DFT results

With r2SCAN+D3(BJ), we obtain for a P substitutional on S (site 1 of 5) in Hf3S5Se in P3m1, trigonal (1 in every 20 substituted) a unit-cell parameter a of 3.629 Å, a c-axis length of 17.85 Å, an average bond length at the dopant site (3 nearest neighbors) of 2.523 Å and a relative change in volume per atom of -0.170 %. Calculations on AlGaB4N6 in P3m1, trigonal with PBE yield a unit-cell parameter a of 2.769 Å and a c-axis length of 13.81 Å. With PBE, we obtain for S substituting for O (site 2 of 5) in Mg2Zn3O5 in R3m (1 in 15) a unit-cell parameter a of 3.311 Å, a c-axis length of 40.35 Å, an average bond length at the dopant site (4 nearest neighbors) of 2.295 Å and a relative change in volume per atom of 3.785 %. Calculations on an As substitutional on Si (site 5 of 5) in CSi5 in P-6m2, hexagonal (1 in every 30 substituted) with r2SCAN yield a unit-cell parameter a of 3.592 Å, a c-axis length of 18.02 Å, an average bond length at the dopant site (4 nearest neighbors) of 2.353 Å and a relative change in volume per atom of 0.611 %. With LDA, we obtain for ZnMgO2 in P-4m2, tetragonal a unit-cell parameter a of 3.216 Å and a c-axis length of 4.430 Å. In experiments on Sr2MgWO6 (I4/m), a = 5.588, c = 7.945 Å (295 K, powder diffraction). With PBEsol, we obtain for double perovskite strontium magnesium tungstate in I4/m, tetragonal a unit-cell parameter a of 5.556 Å, a c-axis length of 7.970 Å, a crystal density of 6.472 g/cc, a mean distance to the closest neighbouring atom of 2.070 Å and a closest atom–atom distance of 1.923 Å. Calculations on a Hg substitutional on B in cubic boron phosphide (1 in every 27 substituted) with r2SCAN yield a unit-cell parameter a of 4.584 Å, an average bond length at the dopant site (4 nearest neighbors) of 2.306 Å and a relative change in volume per atom of 3.465 %. With r2SCAN, we obtain for an In substitutional on Si (site 1 of 4) in Si6C5Ge in Pmm2, orthorhombic (1 in every 24 substituted) a unit-cell parameter a of 3.155 Å, a length of lattice vector b of 9.818 Å, a c-axis length of 4.601 Å, an average bond length at the dopant site (4 nearest neighbors) of 2.187 Å and a relative change in volume per atom of 2.172 %. With PBE+D3(BJ), we obtain for SnNbSeS3 in Pm, monoclinic a unit-cell parameter a of 5.683 Å, a length of lattice vector b of 3.533 Å, a c-axis length of 6.557 Å, a crystal density of 4.880 g/cc, a mean distance to the closest neighbouring atom of 2.504 Å and a conventional-cell β of 91.29 °. Calculations on a Se substitutional on Cl in CdSbS2Cl in Pnma, orthorhombic (25% Se substitution) with PBE yield a unit-cell parameter a of 9.730 Å, a length of lattice vector b of 3.947 Å, a c-axis length of 12.82 Å, an average bond length at the dopant site (2 nearest neighbors) of 2.709 Å and a relative change in volume per atom of 0.218 %. Calculations on WMo3Se8 in Pmm2 with rev-vdW-DF2 yield a unit-cell parameter a of 3.303 Å, a length of lattice vector b of 13.04 Å, a c-axis length of 5.721 Å, a crystal density of 7.438 g/cc, a mean distance to the closest neighbouring atom of 2.541 Å and a mean interatomic distance between molybdenum and its 6 nearest neighbouring atoms of 2.541 Å. With PBE, we obtain for MoWN2 in P63/mmc, hexagonal a unit-cell parameter a of 2.864 Å, a c-axis length of 11.48 Å, a crystal density of 12.54 g/cc, a mean distance to the closest neighbouring atom of 2.168 Å and a closest atom–atom distance of 2.146 Å. In the lab, PbBr2 (Pnma) shows a density of 6.66 g/cm³. With PBEsol, we obtain for lead(II) bromide in P42/mnm, tetragonal a unit-cell parameter a of 7.048 Å, a c-axis length of 4.510 Å, a crystal density of 5.441 g/cc, a mean distance to the closest neighbouring atom of 2.998 Å and a closest atom–atom distance of 2.998 Å. With r2SCAN, we obtain for an Ag substitutional on Cd in cadmium diarsenide in I4122, tetragonal (1 in every 8 substituted) a unit-cell parameter a of 8.041 Å, a c-axis length of 4.696 Å, an average bond length at the dopant site (4 nearest neighbors) of 2.660 Å and a relative change in volume per atom of -0.606 %. Calculations on a Pb substitutional on In in InSc2N3 in P-3m1, trigonal (+3% biaxial strain in the (0001) plane (cubic {111}), 1 in 4 substituted) with LDA yield a unit-cell parameter a of 3.287 Å, a c-axis length of 7.686 Å, an average bond length at the dopant site (6 nearest neighbors) of 2.400 Å and a relative change in volume per atom of 1.567 %. Calculations on a Zn substitutional on Co (6-fold site) in Co7Hf4Ge6 in Im-3m, cubic (1 in every 14 substituted) with PBEsol yield a unit-cell parameter a of 7.788 Å, an average bond length at the dopant site (6 nearest neighbors) of 2.559 Å and a relative change in volume per atom of 1.960 %. Calculations on an O substitutional on N (next to 6 W) in MoW3N4 in P-6m2, hexagonal (1 in every 12 substituted) with r2SCAN yield a unit-cell parameter a of 5.715 Å, a c-axis length of 2.921 Å, an average bond length at the dopant site (6 nearest neighbors) of 2.317 Å and a relative change in volume per atom of 0.957 %. With r2SCAN, we obtain for a Cd substitutional on Y (site 1 of 2) in InY3N4 in R-3m, rhombohedral (1 in every 12 substituted) a unit-cell parameter a of 3.432 Å, a c-axis length of 33.12 Å, an average bond length at the dopant site (6 nearest neighbors) of 2.483 Å and a relative change in volume per atom of -0.428 %. As measured, ZnTe (F-43m) has a = 6.088 Å and a density of 5.72 g/cm³ (cubic, 298 K). Calculations on zinc telluride in F-43m, cubic with LDA yield a unit-cell parameter a of 5.995 Å, a crystal density of 5.949 g/cc, a mean distance to the closest neighbouring atom of 2.596 Å and a mean interatomic distance between zinc and its 4 nearest neighbouring atoms of 2.596 Å. With PBE, we obtain for a Cl substitutional on S in Zn3CdSeSTe2 in Cm, monoclinic (1 in every 4 substituted) a unit-cell parameter a of 8.590 Å, a length of lattice vector b of 8.634 Å, a c-axis length of 6.013 Å, an average bond length at the dopant site (4 nearest neighbors) of 2.888 Å and a relative change in volume per atom of 3.179 %. With PBE+D3(BJ), we obtain for N substituting for S in WMoS2Se2 in P-6m2 (1 in 8) a unit-cell parameter a of 3.197 Å, a c-axis length of 12.40 Å, an average bond length at the dopant site (3 nearest neighbors) of 2.026 Å and a relative change in volume per atom of -1.295 %. With PBE, we obtain for PdIrGe in P4/nmm, tetragonal a unit-cell parameter a of 3.894 Å and a c-axis length of 6.338 Å. Calculations on NiMgO2 in C2/m, monoclinic with PBE (remark: doubtful) yield a unit-cell parameter a of 15.49 Å, a length of lattice vector b of 2.994 Å and a c-axis length of 5.145 Å. Calculations on SnTiSi2O8 in Immm, orthorhombic with PBE yield a unit-cell parameter a of 5.776 Å, a length of lattice vector b of 6.337 Å and a c-axis length of 6.438 Å.